Computed values

Formula	Symmetry	Case	Theory	Remark	Result	lab value
NbVN2	Pmm2	neutral V-on-Nb antisite, 32-atom cell, from the pure elements	r2SCAN meta-GGA	-	formation energy -0.04 eV	-
CoFe	P-3m1, #164	Ni substitutional on Co (Ni_Co), 12.5% Ni doping, +1.5% biaxial strain in the (0001) plane	DFT (PBEsol)	not the ground state; doubtful: the cells may be in different spin or electronic states, so their differences needn't come from the stated change	c 7.729 Å; volumetric strain based on volume per atom 0.649 %	-
RuCoNiSi6	Imm2, #44	-	PET-OMat-S (machine-learned potential)	-	lowest optical phonon frequency at Γ (imaginary shown as negative) 116.7 cm-1	-
anatase hafnium dioxide (0 0 1)	-	7.8 Å thick layer	HSE06@PBE	-	VBM depth below vacuum 7.14 eV	-
zinc-blende GaAs	F-43m	(110) surface, 18.3 Å film	PBE+D3(BJ)	-	theoretical band-gap energy 0.62 eV	bulk GaAs (zincblende, F-43m): band gap = 1.43 eV
yttrium niobate	P21, #4	-	MACE-MPA-0 (machine-learned potential)	-	volume per atom 12.5 Å^3/atom	YNbO4 (C2/c): volume = 12.36 Å³/atom (diffraction)
AlB2-type TiB2	P6/mmm	neutral B vacancy, 24-atom cell	r2SCAN meta-GGA	-	average outward relaxation of the first-neighbor shell around the defect 0.024 Å; largest displacement magnitude among host-lattice atoms 0.033 Å	-
FeCoB2	Pmn21	-	MACE-MPA-0 (machine-learned potential)	-	volume per atom 7.7 Å^3/atom	-
Cd2Hg2ZnTe5 (11-20)	R3m, #160	4.6 Å thick layer	DFT-LDA	doubtful: it includes the strain energy of another functional's geometry	γ_surf 0.25 J m⁻²	-
CaNiGeH	P4/nmm, #129	Ga substitutional on Ge (Ga_Ge), 12.5% Ga substitution	vdW-DF-C09	-	density of states within about 0.4 eV of the Fermi energy 0.389 states/eV per atom	-
In4AsN3	P-43m, #215	neutral As-on-In antisite defect (As_In), 32-atom supercell, elemental reference states	DFT (PBE)	-	formation energy 0.71 eV	-
InGa3Al2P6	C2, #5	-	r2SCAN meta-GGA	-	total (electronic + ionic) dielectric constant 11.0	-
Fe3CoPtNi	P3m1, #156	-	DFT-LDA	-	formation energy per atom -0.01 eV/atom	-
L10 NiFe (1 1 0)	-	10.5 Å thick layer	DFT (PBEsol)	-	density of states within about 0.2 eV of the Fermi energy 0.861 states/eV per atom; max. atomic spin moment m_s 2.913 μB	-
K2AuBi	Cmcm, #63	-	DFT (PBE)	-	theoretical band-gap energy 0.86 eV	-
InGaAl2O6	Cm	-	DFT (PBE)	-	effective mass of electrons 0.29 m₀	-
Ga2PAs	C2/m	(001) surface, 20.0 Å film	DFT (PBEsol)	-	mean distance to the closest neighbouring atom 2.374 Å; z_max − z_min of the slab's atomic positions 17.64 Å; smallest interatomic separation 2.327 Å	-
SnGe (10-10)	P63/mmc, #194	17.8 Å thick layer	DFT (PBE)	-	mean distance to the closest neighbouring atom 2.878 Å; z_max − z_min of the slab's atomic positions 16.06 Å; smallest interatomic separation 2.839 Å	-
Th4As3P	Im-3m	-	DFT (PBEsol)	-	volume per atom 22.9 Å^3/atom	-
8H-zinc(II) sulfide	-	Sb substitutional on S (Sb_S) (site 4 of 4), 1 out of 24	DFT (PBE)	doubtful: it includes the strain energy of another functional's geometry	ΔE_sub 3.37 eV	-
IrRh2Sn (1 0 0)	I4/mmm, #139	7.9 Å thick layer	DFT (PBE)	-	WF 4.67 eV	-
Zr2TiN3	P-3m1, #164	neutral Ti vacancy defect (Vac_Ti), supercell size: 24 atoms	DFT (PBEsol)	-	average outward relaxation of the first-neighbor shell around the defect 0.100 Å; largest displacement magnitude among host-lattice atoms 0.100 Å	-
Ga2Al2SbAs3	R3m, #160	-	PET-MAD-S 1.6 (machine-learned potential)	-	transverse wave speed c_T in a polycrystalline solid 2.839 km s⁻¹; Debye temperature from elastic wave velocities 323.5 K	-
MnFe2Co	P3m1, #156	-	PET-OMat-S (machine-learned potential)	-	formation energy per atom 0.04 eV/atom	-